DFT results

With Boltzmann equation in PET-MAD, on a structure that the potential relaxed and DFT didn't, we obtain for rhombohedral O1 Si1 Y1 in R-3m, No. 166 (temperature: 300) a relative weight of the Wigner coherence term in κ_lat at 300 K (BTE with an ML interatomic potential) of 0.88 %, a four-phonon scattering fraction for heat-carrying phonons at 300 K (BTE, MLIP) of 4.2 %, a Λ at κ_cum/κL = 0.5 (MLP-based phonon BTE, 300 K) of 35.1 nm, a κph(300 K) along a from Boltzmann transport with a machine-learned force field of 17.27 W/m·K, a lattice thermal conductivity along the b axis at 300 K from the Boltzmann transport equation with a machine-learning potential of 17.27 W/m·K and a lattice thermal conductivity along the c axis at 300 K (BTE, MLIP) of 8.23 W/m·K.
Calculations on monoclinic cadmium metavanadate in C2/m, No. 12 (temperature: 300) with Boltzmann equation in PET-MAD, on a structure that the potential relaxed and DFT didn't yield a relative weight of the Wigner coherence term in κ_lat at 300 K (BTE with an ML interatomic potential) of 11.24 %, a four-phonon scattering fraction for heat-carrying phonons at 300 K (BTE, MLIP) of 7.8 %, a Λ at κ_cum/κL = 0.5 (MLP-based phonon BTE, 300 K) of 4.7 nm, a κph(300 K) along a from Boltzmann transport with a machine-learned force field of 2.86 W/m·K, a lattice thermal conductivity along the b axis at 300 K from the Boltzmann transport equation with a machine-learning potential of 6.51 W/m·K and a lattice thermal conductivity along the c axis at 300 K (BTE, MLIP) of 2.89 W/m·K.
With Boltzmann equation in PET-MAD, on a structure that the potential relaxed and DFT didn't, we obtain for rhombohedral C3 Ca1 K3 N6 Na1 in R-3m, No. 166 (temperature: 300) a relative weight of the Wigner coherence term in κ_lat at 300 K (BTE with an ML interatomic potential) of 28.81 %, a four-phonon scattering fraction for heat-carrying phonons at 300 K (BTE, MLIP) of 17.0 %, a Λ at κ_cum/κL = 0.5 (MLP-based phonon BTE, 300 K) of 4.9 nm, a κph(300 K) along a from Boltzmann transport with a machine-learned force field of 1.53 W/m·K, a lattice thermal conductivity along the b axis at 300 K from the Boltzmann transport equation with a machine-learning potential of 1.53 W/m·K and a lattice thermal conductivity along the c axis at 300 K (BTE, MLIP) of 1.43 W/m·K.
Calculations on hexagonal calcium selenide in P6₃/mmc, No. 194 (temperature: 300) with Boltzmann equation in PET-MAD, on a structure that the potential relaxed and DFT didn't yield a relative weight of the Wigner coherence term in κ_lat at 300 K (BTE with an ML interatomic potential) of 1.37 %, a four-phonon scattering fraction for heat-carrying phonons at 300 K (BTE, MLIP) of 9.6 %, a Λ at κ_cum/κL = 0.5 (MLP-based phonon BTE, 300 K) of 20.6 nm, a κph(300 K) along a from Boltzmann transport with a machine-learned force field of 6.86 W/m·K, a lattice thermal conductivity along the b axis at 300 K from the Boltzmann transport equation with a machine-learning potential of 6.86 W/m·K and a lattice thermal conductivity along the c axis at 300 K (BTE, MLIP) of 8.52 W/m·K.
With Boltzmann equation in PET-MAD, on a structure that the potential relaxed and DFT didn't, we obtain for rhombohedral lanthanum aluminate in R-3c, No. 167 (temperature: 300, grain: 20) a relative weight of the Wigner coherence term in κ_lat at 300 K (BTE with an ML interatomic potential) of 7.00 %, a four-phonon scattering fraction for heat-carrying phonons at 300 K (BTE, MLIP) of 7.0 %, a Λ at κ_cum/κL = 0.5 (MLP-based phonon BTE, 300 K) of 5.1 nm, a κph(300 K) along a from Boltzmann transport with a machine-learned force field of 11.29 W/m·K, a lattice thermal conductivity along the b axis at 300 K from the Boltzmann transport equation with a machine-learning potential of 11.29 W/m·K and a lattice thermal conductivity along the c axis at 300 K (BTE, MLIP) of 12.92 W/m·K. In the lab, it shows a thermal conductivity of 9 W/(m K) (295 K).
Calculations on anatase-type tin dioxide (temperature: 300) with Boltzmann equation in PET-MAD, on a structure that the potential relaxed and DFT didn't yield a relative weight of the Wigner coherence term in κ_lat at 300 K (BTE with an ML interatomic potential) of 1.27 %, a four-phonon scattering fraction for heat-carrying phonons at 300 K (BTE, MLIP) of 6.6 %, a Λ at κ_cum/κL = 0.5 (MLP-based phonon BTE, 300 K) of 51.2 nm, a κph(300 K) along a from Boltzmann transport with a machine-learned force field of 24.99 W/m·K, a lattice thermal conductivity along the b axis at 300 K from the Boltzmann transport equation with a machine-learning potential of 24.99 W/m·K and a lattice thermal conductivity along the c axis at 300 K (BTE, MLIP) of 19.38 W/m·K. Experimentally, SnO2 (rutile, P42/mnm) has a thermal conductivity of 55 W/(m K) (in the basal plane). Experimentally, SnO2 (tetragonal, P42/mnm) has a thermal conductivity of 51.4 W/(m K) (single crystal, along c, 298 K, laser flash).
Calculations on monoclinic As2 Se1 Te2 in P2₁/c, No. 14 (temperature: 300) with Boltzmann equation in PET-MAD, on a structure that the potential relaxed and DFT didn't yield a relative weight of the Wigner coherence term in κ_lat at 300 K (BTE with an ML interatomic potential) of 16.11 %, a four-phonon scattering fraction for heat-carrying phonons at 300 K (BTE, MLIP) of 9.5 %, a Λ at κ_cum/κL = 0.5 (MLP-based phonon BTE, 300 K) of 12.9 nm, a κph(300 K) along a from Boltzmann transport with a machine-learned force field of 0.34 W/m·K, a lattice thermal conductivity along the b axis at 300 K from the Boltzmann transport equation with a machine-learning potential of 0.54 W/m·K and a lattice thermal conductivity along the c axis at 300 K (BTE, MLIP) of 0.72 W/m·K.
Calculations on trigonal Au1 O4 Sc1 Zn2 in P-3m1, No. 164 (temperature: 300) with Boltzmann equation in PET-MAD, on a structure that the potential relaxed and DFT didn't yield a relative weight of the Wigner coherence term in κ_lat at 300 K (BTE with an ML interatomic potential) of 1.13 %, a four-phonon scattering fraction for heat-carrying phonons at 300 K (BTE, MLIP) of 9.0 %, a Λ at κ_cum/κL = 0.5 (MLP-based phonon BTE, 300 K) of 40.1 nm, a κph(300 K) along a from Boltzmann transport with a machine-learned force field of 18.33 W/m·K, a lattice thermal conductivity along the b axis at 300 K from the Boltzmann transport equation with a machine-learning potential of 18.33 W/m·K and a lattice thermal conductivity along the c axis at 300 K (BTE, MLIP) of 8.17 W/m·K.
With Boltzmann equation in PET-MAD, on a structure that the potential relaxed and DFT didn't, we obtain for La3AcSn4O14 in R-3m (temperature: 300) a relative weight of the Wigner coherence term in κ_lat at 300 K (BTE with an ML interatomic potential) of 11.00 %, a four-phonon scattering fraction for heat-carrying phonons at 300 K (BTE, MLIP) of 9.0 %, a Λ at κ_cum/κL = 0.5 (MLP-based phonon BTE, 300 K) of 37.1 nm, a κph(300 K) along a from Boltzmann transport with a machine-learned force field of 4.07 W/m·K, a lattice thermal conductivity along the b axis at 300 K from the Boltzmann transport equation with a machine-learning potential of 4.07 W/m·K and a lattice thermal conductivity along the c axis at 300 K (BTE, MLIP) of 4.94 W/m·K.
With Boltzmann equation in PET-MAD, on a structure that the potential relaxed and DFT didn't, we obtain for La3AsO3 in C2/m (temperature: 300) a relative weight of the Wigner coherence term in κ_lat at 300 K (BTE with an ML interatomic potential) of 5.70 %, a four-phonon scattering fraction for heat-carrying phonons at 300 K (BTE, MLIP) of 5.5 %, a Λ at κ_cum/κL = 0.5 (MLP-based phonon BTE, 300 K) of 25.2 nm, a κph(300 K) along a from Boltzmann transport with a machine-learned force field of 3.14 W/m·K, a lattice thermal conductivity along the b axis at 300 K from the Boltzmann transport equation with a machine-learning potential of 6.13 W/m·K and a lattice thermal conductivity along the c axis at 300 K (BTE, MLIP) of 2.42 W/m·K.
Calculations on orthorhombic aluminum antimonate in Cmmm, No. 65 (temperature: 300) with Boltzmann equation in PET-MAD, on a structure that the potential relaxed and DFT didn't yield a relative weight of the Wigner coherence term in κ_lat at 300 K (BTE with an ML interatomic potential) of 0.61 %, a four-phonon scattering fraction for heat-carrying phonons at 300 K (BTE, MLIP) of 2.7 %, a Λ at κ_cum/κL = 0.5 (MLP-based phonon BTE, 300 K) of 70.4 nm, a κph(300 K) along a from Boltzmann transport with a machine-learned force field of 44.15 W/m·K, a lattice thermal conductivity along the b axis at 300 K from the Boltzmann transport equation with a machine-learning potential of 27.07 W/m·K and a lattice thermal conductivity along the c axis at 300 K (BTE, MLIP) of 54.26 W/m·K.
Calculations on trigonal Cu1 Sc1 Se2 in P3m1, No. 156 (temperature: 300) with Boltzmann equation in PET-MAD, on a structure that the potential relaxed and DFT didn't yield a relative weight of the Wigner coherence term in κ_lat at 300 K (BTE with an ML interatomic potential) of 3.00 %, a four-phonon scattering fraction for heat-carrying phonons at 300 K (BTE, MLIP) of 9.0 %, a Λ at κ_cum/κL = 0.5 (MLP-based phonon BTE, 300 K) of 45.2 nm, a κph(300 K) along a from Boltzmann transport with a machine-learned force field of 4.34 W/m·K, a lattice thermal conductivity along the b axis at 300 K from the Boltzmann transport equation with a machine-learning potential of 4.34 W/m·K and a lattice thermal conductivity along the c axis at 300 K (BTE, MLIP) of 3.00 W/m·K.